Computed values

1. BaSi2 in Pnma, In substituting for Si (site 3 of 3), 1 in 16: DFT-PBEsol substitutional energy 0.67 eV
2. FeCoB in Ima2, (010) surface, 5.0 Å film: DFT-PBEsol average nearest-neighbour interatomic distance 1.988 Å, vertical distance between the film's topmost and bottommost nuclei 4.025 Å, smallest interatomic separation 1.883 Å
3. BaSrTi2O6 (barium strontium titanium oxide) in R3m: rigid-ion Morse (force field) (remark: doubtful: this method may have relaxed the cell to another structure than the given one) ω_max(Γ) of the simulation cell 814.3 cm^-1
4. Li2VWO4 (lithium vanadium tungsten oxide) in P-1: DFT (r2SCAN) density of states N(E) averaged over approximately EF ± 0.4 eV 0.352 states/eV per atom
5. InGa3B2P6 in P3m1, neutral P vacancy (site 1 of 6), 36-atom cell: DFT-PBEsol (remark: doubtful) total magnetization of the cell 1 μ_B
6. Br3Cl3CsPdRb in C2: PET-OMAD-S+D3(BJ) (machine-learned potential) Debye temperature from elastic constants 162.8 K
7. orthorhombic perovskite HfO3Sr in Pnma: SevenNet-0 (machine-learned potential) cell volume per atom 13.9 Å3/atom
8. HfZrN2 (hafnium zirconium nitride) in I4_1/amd, (001) surface plane, 9.0 Å film: vdW-DF-cx calculated electronic band gap 0.00 eV
9. Ta2C (tantalum carbide) in Fd-3m, (001) surface plane, 4.4 Å film: optB88-vdW calculated electronic band gap 0.00 eV [lab value: bulk Ta2C (hexagonal): band gap = 0 eV (metallic, no gap)]
10. YNbO4 (yttrium niobium oxide) in P2/c, Ca atom occupying an Y lattice site (CaY), 1 in 4: TPSS total magnetization of the cell 0.947 μ_B, highest spin moment of any atom 0.067 μ_B
11. PdNiSi2 (palladium nickel silicide) in P2_1/m: DFT-PBE lattice constant a 5.419 Å, cell parameter along the b axis 3.412 Å, unit-cell parameter c 5.923 Å, calculated density 6.711 g/cm^3, average nearest-neighbour interatomic distance 2.350 Å, lattice parameter β (conventional cell) 90.44 degrees
12. Al6Te3SeS2, sheet: WC formation energy from the elements -0.51 eV/atom
13. InS (indium sulfide) in P6_3/mmc: SevenNet-l3i5 (machine-learned potential) (remark: doubtful: it includes the strain energy of another functional's geometry) formation energy from the elements -0.53 eV/atom [lab value: InS (Pnnm): formation enthalpy = -138.1 kJ/mol, or -0.7157 eV/atom (298.15 K)]
14. N2SZr2 in C2/m, Cl atom occupying a S lattice site (ClS), under +2.4% of biaxial strain in the (11-20) plane, 1 in 7: DFT-PBEsol calculated max. energy gap near EF 0.625 eV, calculated E_gap (HOMO-LUMO) 0.000 eV [lab value: N2SZr2 (P63/mmc): optical gap = 2.9 eV (film, nanostructure, 99 nm, ellipsometry)]
15. BiSb3Se2Te4 in Cm, Pb atom occupying a Sb lattice site (PbSb) (site 3 of 3), 1 in 9: r2SCAN+rVV10 (remark: doubtful: the moment doesn't fit the electron count, so bands are partly filled on this k-mesh) total magnetization of the cell 0.553 μ_B, highest spin moment of any atom 0.044 μ_B
16. C2Ge3Si3Sn2 (010) in Cm, 7.5 Å film: DFT (LDA) density of states N(E) averaged over approximately EF ± 0.2 eV 0.165 states/eV per atom